{"formula": "zirconium dibromide (ZrBr₂)", "sg": "R3̄, rhombohedral", "xc": "DFT-r2SCAN", "formation energy [eV/atom]": -1.56, "measured": "ZrBr2 (phase not stated): formation enthalpy -1.4 eV/atom (298 K)"}
{"formula": "IrCoGe₂(110) slab", "sg": "Fm3̄m, cubic", "case": "4.2 Å thick film", "xc": "optB86b-vdW+SOC", "magnetic moment [μB/atom]": 0.00}
{"formula": "Rb₂CuBr₃", "sg": "Pnma, orthorhombic", "case": "point defect Cl_Br (site 1 of 3), 1-in-24 replacement", "xc": "PET-OMat-S+D3(BJ) (machine-learned potential)", "substitution energy [eV]": -0.40}
{"formula": "MoIr2", "sg": "I41/amd", "case": "(001) surface, 17.3 Å film", "xc": "DFT-HSE06", "work function [eV]": 5.15}
{"formula": "La₆Rh₂CoPt", "sg": "R3, rhombohedral", "case": "neutral point defect Hᵢ, 30 atoms per supercell, pure elements as reference", "xc": "DFT (LDA)", "remark": "doubtful: it includes the strain energy of another functional's geometry", "formation energy [eV]": -0.74}
{"formula": "LaAuZn₂In(100) slab", "sg": "I4̄m2, tetragonal", "case": "8.7 Å thick film", "xc": "DFT-PBEsol", "work function [eV]": 3.80}
{"formula": "yttrium indium oxide (YInO₃)", "sg": "P6₃cm, hexagonal", "case": "point defect C_O (site 3 of 4), 1-in-18 replacement", "xc": "MACE-MPA-0 (machine-learned potential)", "substitution energy [eV]": 8.45}
{"formula": "MgAu₇Al₂", "sg": "Fmmm, orthorhombic", "xc": "DFT-PBEsol", "lattice constant a [Å]": 6.007, "lattice constant b [Å]": 6.029, "lattice constant c [Å]": 19.44}
{"formula": "Ta₅CN₄", "sg": "P6̄m2, hexagonal", "xc": "N12", "elastic constant C33 [GPa]": 869.1, "elastic constant C44 [GPa]": 225.1, "Poisson's ratio (Hill average)": 0.222}
{"formula": "YPd9In2", "sg": "P4/mmm", "case": "neutral O interstitial, 24-atom cell", "xc": "DFT-HSE06", "density of states within about 0.4 eV of the Fermi level [states/eV per atom]": 0.374}
{"formula": "MgCu₃Zn₉", "sg": "P1̄, triclinic", "case": "neutral point defect V_Cu (next to 2 Cu and 8 Zn), supercell of 26 atoms", "xc": "HSEsol", "density of states within about 0.4 eV of the Fermi level [states/eV per atom]": 0.211}
{"formula": "ZnGa2Se4", "sg": "Fd-3m", "xc": "DFT-PBEsol", "bulk modulus [GPa]": 71, "measured": "ZnGa2Se4 (defect stannite, I-42m): bulk modulus 47 GPa (powder, 300 K, high-pressure X-ray diffraction)"}
{"formula": "Cs₂U₂HfTiTe₁₀", "sg": "P2/m, monoclinic", "xc": "DFT-r2SCAN", "formation energy [eV/atom]": -1.05}
{"formula": "δ-Ni2Al3", "sg": "P-3m1", "xc": "BEEF-vdW", "volume [Å³/atom]": 14.0}
{"formula": "LaRh₂P₂", "sg": "P3₂21, trigonal", "case": "neutral point defect V_La, 30 atoms per supercell, pure elements as reference", "xc": "DFT-r2SCAN", "formation energy [eV]": 3.89}
{"formula": "CaPd₂NiGa₄(101̄0) slab", "sg": "R3̄m, rhombohedral", "case": "6.0 Å thick film", "xc": "HISS", "calculated band gap [eV]": 0.00}
{"formula": "Mg3Cd3Se2Te4", "sg": "P3m1", "case": "In substituting for Cd (site 1 of 3), 1 in 9", "xc": "DFT-HSE06", "remark": "doubtful: it includes the strain energy of another functional's geometry", "substitution energy [eV]": 1.31}
{"formula": "silver dithionate (AgSO₃)", "sg": "C2/m, monoclinic", "xc": "HSE06+D3(BJ)", "calculated band gap [eV]": 0.00}
{"formula": "CsCaSbBr₆", "sg": "P312, trigonal", "xc": "DFT-PBEsol", "bulk modulus [GPa]": 11}
{"formula": "La₄Ag₃Cu(110) slab", "sg": "P4/mmm, tetragonal", "case": "10.5 Å thick film", "xc": "HSE03", "remark": "doubtful", "density of states within about 0.2 eV of the Fermi level [states/eV per atom]": 0.853}
{"formula": "TiRu₂NiAlSi", "sg": "I4mm, tetragonal", "xc": "DFT-PBEsol", "volume [Å³/atom]": 12.8}
{"formula": "magnesium germanium nitride (MgGeN₂)", "sg": "I4̄2d, tetragonal", "case": "(110) facet, 5.0 Å thick film", "xc": "rev-vdW-DF2", "ionization potential [eV]": 5.27}
{"formula": "strontium dialuminate (SrAl₄O₇)", "sg": "C2/c, monoclinic", "case": "point defect Zr_Al (site 1 of 2), 1-in-8 replacement", "xc": "DFT-r2SCAN", "remark": "doubtful: differences from other cells or methods may come from unequal k-meshes, smearings or other settings", "largest spin moment on one atom [μB]": 0.271}
{"formula": "Ti₂Fe(110) slab", "sg": "I4/mmm, tetragonal", "case": "12.5 Å thick film", "xc": "DFT-r2SCAN", "work function [eV]": 4.17}
{"formula": "YTi2Co3", "sg": "P4/mmm", "case": "(110) surface, 10.5 Å film", "xc": "BEEF-vdW", "density of states within about 0.2 eV of the Fermi level [states/eV per atom]": 0.955}
{"formula": "Ta2SbO7F", "sg": "Cmmm", "xc": "DFT-PBEsol", "formation energy [eV/atom]": -2.52}
{"formula": "Nb₁₀MoWSn₄", "sg": "I4̄2m, tetragonal", "xc": "PET-OMAD-S (machine-learned potential)", "formation energy [eV/atom]": -0.16}
{"formula": "VNbO4", "sg": "Cmm2", "xc": "optB88-vdW", "remark": "doubtful: it includes the strain energy of another functional's geometry", "formation energy [eV/atom]": -2.80}
{"formula": "Ba₂ZnSeO₆", "sg": "Fm3̄m, cubic", "xc": "HSEsol", "calculated band gap [eV]": 1.53}
{"formula": "Pt₅GaP", "sg": "P4/mmm, tetragonal", "case": "neutral point defect V_Ga, supercell of 28 atoms", "xc": "DFT-r2SCAN", "density of states within about 0.4 eV of the Fermi level [states/eV per atom]": 0.397}
{"formula": "Sn₃PtS₇Se", "sg": "Cm, monoclinic", "case": "point defect In_Sn (next to 6 S), 1-in-6 replacement", "xc": "MS1", "remark": "doubtful: it includes the strain energy of another functional's geometry", "substitution energy [eV]": 0.81}
{"formula": "ZrTiSi₄(100) slab", "sg": "Pmma, orthorhombic", "case": "5.4 Å thick film", "xc": "r²SCAN+D3(BJ)", "work function [eV]": 4.34}